{"compound": "TaNbCr4", "space_group": "F-43m, No. 216", "system": "vanadium dopant on a tantalum site, 1 out of 4", "method": "DFT (PBEsol)", "density of electronic states g(E) within roughly 0.4 eV on either side of the Fermi level [states/eV per atom]": 0.998}
{"compound": "Ga3NAs2(11-20) surface", "space_group": "P3m1, No. 156", "system": "film thickness 5.6 Å", "method": "DFT (LDA)", "E_vac − E_VBM [eV]": 5.26}
{"compound": "InAlN2", "space_group": "P3m1", "system": "neutral Al-on-In antisite, 36-atom cell, from the pure elements", "method": "DFT (PBEsol)", "E_f [eV]": -3.23}
{"compound": "cubic SrTiO3", "space_group": "Pm-3m", "system": "F substituting for O, 1 in 24", "method": "DFT (PBE)", "a [Å]": 3.941, "average bond length at the dopant site (2 nearest neighbors) [Å]": 2.087, "per-atom volume change ΔV/V0 [%]": 0.593}
{"compound": "CoCuAl", "space_group": "F-43m, No. 216", "system": "palladium dopant on a copper site, 1 out of 8", "method": "DFT (LDA)", "remark": "doubtful", "density of electronic states g(E) within roughly 0.4 eV on either side of the Fermi level [states/eV per atom]": 1.014}
{"compound": "Sn2SSe", "space_group": "Pmc21", "method": "rev-vdW-DF2", "electron effective mass m* [m_0]": 0.20}
{"compound": "TiNiSi2(0 0 1) surface", "space_group": "Pmmn, No. 59", "system": "film thickness 4.8 Å", "method": "DFT (r2SCAN)", "calculated electronic band gap [eV]": 0.00}
{"compound": "Ti4C3N(11-20) surface", "space_group": "R-3m, No. 166", "system": "film thickness 7.6 Å", "method": "BLYP", "density of electronic states g(E) within roughly 0.2 eV on either side of the Fermi level [states/eV per atom]": 0.338}
{"compound": "NaGaGe2O6", "space_group": "C2/c, No. 15", "experimental value": "a = 9.928, b = 8.855, c = 5.468 Å (single crystal, 293 K, single-crystal X-ray diffraction, on the paper's own axes)", "method": "DFT (PBEsol)", "mass density [g/cm^3]": 4.823, "mean nearest-neighbour distance [Å]": 1.831, "a [Å]": 9.981, "unit-cell edge length b [Å]": 8.818, "c lattice constant [Å]": 5.482, "interaxial angle β in the conventional cell [°]": 107.6}
{"compound": "Al3InP4", "space_group": "P-43m, No. 215", "method": "DFT (PBE)", "Voigt–Reuss–Hill shear modulus [GPa]": 42.22, "Young's modulus (Voigt–Reuss–Hill average) [GPa]": 107.1, "ΔH_mix relative to InP (F-43m) and AlP (F-43m) [meV per atom]": 11.75, "Poisson's ratio (Voigt–Reuss–Hill average)": 0.268, "empirical Vickers hardness estimate [GPa]": 6.376, "vL (polycrystal) [km/s]": 6.665}
{"compound": "Ge2Sb2Te5", "space_group": "Cm", "system": "(010) surface, 6.0 Å film", "method": "DFT (PBE)", "conduction band minimum below the vacuum level [eV]": 3.95}
{"compound": "Au", "space_group": "Fm-3m", "system": "(111) surface, 14.1 Å film", "method": "DFT (PBEsol)", "mean nearest-neighbour distance [Å]": 2.882, "geometric slab thickness excluding atomic radii [Å]": 11.81, "shortest interatomic contact [Å]": 2.880}
{"compound": "TiP2O7", "space_group": "Pa-3", "system": "Ge substituting for P, 1 in 8", "method": "DFT (LDA)", "net magnetic moment of the simulation cell (spin only) [Bohr magnetons]": 1, "highest spin moment of any atom [Bohr magnetons]": 0.081}
{"compound": "zinc-blende gallium bismuthide(1 1 0) surface", "space_group": "F-43m, No. 216", "system": "film thickness 9.1 Å", "method": "PBE+D3(BJ)", "conduction band minimum below the vacuum level [eV]": 3.98}
{"compound": "InGaAl2N4", "space_group": "Cm", "system": "(010) surface, 4.8 Å film", "method": "DFT (PBEsol)", "conduction band minimum below the vacuum level [eV]": 4.29}
{"compound": "iron", "system": "(0001) film, approximately 10 Å thick, with Co on the outermost Fe sites", "method": "DFT (r2SCAN)", "remark": "doubtful", "E_vac − EF [eV]": 5.14}
{"compound": "chromium silicon telluride", "system": "neutral silicon antisite on the chromium site in a sheet, 30-atom supercell", "method": "DFT (PBEsol)", "net magnetic moment of the simulation cell (spin only) [Bohr magnetons]": 14, "highest spin moment of any atom [Bohr magnetons]": 2.798}
{"compound": "Pb5S3Te2(11-20) surface", "space_group": "R-3m, No. 166", "system": "film thickness 4.3 Å", "method": "DFT (PBEsol)", "calculated electronic band gap [eV]": 1.54}
{"compound": "Ta3NbO10", "space_group": "Pm, No. 6", "system": "neutral oxygen vacancy defect (site 3 of 10), pure-element reservoirs, 28-atom supercell", "method": "DFT (PBE)", "E_f [eV]": 5.57}
{"compound": "AgPt", "space_group": "P4/mmm, No. 123", "method": "DFT (PBE)", "Voigt–Reuss–Hill shear modulus [GPa]": 26.64, "Young's modulus (Voigt–Reuss–Hill average) [GPa]": 75.33, "Poisson's ratio (Voigt–Reuss–Hill average)": 0.414, "vL (polycrystal) [km/s]": 3.461, "vt (polycrystal) [km/s]": 1.328, "Debye temperature from elastic constants [K]": 175.6}
{"compound": "zinc aluminate spinel", "space_group": "Fd-3m, No. 227", "system": "silicon dopant on an aluminum site, dopant: Si, 12.5%", "method": "LAK", "calculated largest spacing between adjacent energy levels near the Fermi level [eV]": 4.567, "calculated HOMO-LUMO gap [eV]": 0.000}
{"compound": "NiCu5(0 1 0) surface", "space_group": "C2/m, No. 12", "system": "film thickness 7.5 Å", "method": "DFT (r2SCAN)", "remark": "doubtful: it includes the strain energy of another functional's geometry", "surface energy σ [J m⁻²]": 1.87}
{"compound": "Ba2ZrTiO6", "space_group": "P4mm, No. 99", "method": "DFT (PBE)", "a [Å]": 5.802, "c lattice constant [Å]": 4.243}
{"compound": "Al2SbAs", "space_group": "P-4m2, No. 115", "method": "RPBE+D3", "calculated electronic band gap [eV]": 0.81}
{"compound": "SiGeC2", "space_group": "P-4m2, No. 115", "method": "MACE-MPA-0+D3(BJ) (machine-learned potential)", "V/N [Å3/atom]": 11.2}
{"compound": "ZrPtS2Se2", "space_group": "Pm, No. 6", "method": "PBE+D3(BJ)", "V/N [Å3/atom]": 20.8}
{"compound": "K2LiAlH6", "space_group": "R-3m", "system": "Pt substituting for Li, 1 in 4", "method": "DFT (PBE)", "calculated HOMO-LUMO gap [eV]": 0.000}
{"compound": "GeSiO4", "space_group": "P21", "system": "(001) surface, 21.4 Å film", "method": "HSE06@PBE", "calculated lowest direct bandgap [eV]": 4.673}
{"compound": "cubic perovskite yttrium orthoaluminate", "space_group": "Pm-3m, No. 221", "method": "DFT (PBEsol)", "calculated electronic band gap [eV]": 2.81}
{"compound": "Hf2ZrS6", "space_group": "R-3, No. 148", "system": "sheet, thickness 1 layer", "method": "PBE+D3(BJ)", "E_vac − E_VBM [eV]": 6.35}
{"compound": "titanium dioxide", "space_group": "Fd-3m, No. 227", "system": "fluorine dopant on an oxygen site, dopant: F, 25%", "method": "B3LYP", "remark": "doubtful", "net magnetic moment of the simulation cell (spin only) [Bohr magnetons]": 0.111, "highest spin moment of any atom [Bohr magnetons]": 0.038}
{"compound": "Hf2ZrSe6", "space_group": "R-3", "system": "neutral Hf vacancy, 36-atom cell, from the pure elements", "method": "DFT (PBE)", "remark": "doubtful: it includes the strain energy of another functional's geometry", "E_f [eV]": 6.97}